Calculated properties

1. hexagonal IrCo3 (P-6m2, No. 187), (0001) biaxial strain, ε = -2%: PET-OMat-S (machine-learned potential) volume 11.7 A^3/atom
2. GaAlN2 (R-3m): DFT-PBEsol volume 8.9 A^3/atom
3. tetragonal RuAl3 (P42/mnm, No. 136): PET-OMat-S (machine-learned potential) volume 17.6 A^3/atom
4. monoclinic ZrPtSe4 (P2/m, No. 10), pressurized to 1.5 GPa: PBE+D3(BJ) volume 21.4 A^3/atom
5. 4H-ZnS (P63mc, No. 186), initialized in form 2 of P63mc: DFT-r2SCAN volume 19.6 A^3/atom [expt.: volume = 19.81 Å³/atom (4-layer polytype, diffraction)]
6. trigonal ordered Cd0.5Zn0.5O (P3m1, No. 156): DFT-PBEsol volume 13.9 A^3/atom
7. PbZnSe2 (I4/mcm): DFT-r2SCAN volume 23.6 A^3/atom
8. trigonal SbTe (P-3m1, No. 164): PBE+D3(BJ) volume 31.1 A^3/atom
9. cubic HfNiSi (F-43m, No. 216), pressurized to 4 GPa: DFT-PBEsol volume 15.4 A^3/atom
10. In3GaTe2Se2 (F222), +1.5% biaxial strain in the (010) plane: MACE-MPA-0 (machine-learned potential) volume 31.1 A^3/atom
11. monoclinic W5Mo2C7 (Cm, No. 8), +2.4% uniaxial deformation along [001]: PET-OMAD-S (machine-learned potential) volume 10.4 A^3/atom
12. tetragonal RhPt (P4/mmm, No. 123), (110) biaxial strain, ε = -1.6%: DFT-PBEsol volume 14.0 A^3/atom
13. TiNbN2 (P321): MACE-MPA-0 (machine-learned potential) volume 11.0 A^3/atom
14. tetragonal NbO2 (I41/amd, No. 141), -1% uniaxial deformation along [110]: DFT-PBEsol volume 11.6 A^3/atom [expt.: unstrained NbO2 (I41/a): volume = 11.69 Å³/atom (diffraction)]
15. monoclinic ordered Ga0.75Al0.25P (Cm, No. 8): GFN1-xTB (tight binding) volume 22.2 A^3/atom
16. Zr2SeS (Imm2): GFN1-xTB (tight binding) volume 20.9 A^3/atom
17. orthorhombic Hf2NbVO8 (Cmm2, No. 35), -2% uniaxial deformation along [100]: DFT-PBEsol volume 11.4 A^3/atom
18. tetragonal MgCuPCl (P4/mmm, No. 123): DFT-PBE volume 17.8 A^3/atom
19. trigonal ordered Ta0.5Nb0.5Al5 (P312, No. 149): DFT-PBE volume 16.4 A^3/atom
20. tetragonal CuHgI4 (P-4m2, No. 115): PBE+D3(BJ) volume 35.7 A^3/atom
21. tetragonal AlSb (I-4m2, No. 119): DFT-r2SCAN volume 23.2 A^3/atom [expt.: AlSb (F-43m): volume = 28.86 Å³/atom (diffraction)]
22. trigonal ordered GaTe0.25Se0.375S0.375 (P3m1, No. 156): revPBE+D3(BJ) volume 24.2 A^3/atom
23. tetragonal ordered PbZr0.5Hf0.5O3 (P4mm, No. 99): DFT-PBEsol volume 14.2 A^3/atom
24. Ni4GeSi (P-6m2): PET-MAD-S 1.6 (machine-learned potential) volume 11.1 A^3/atom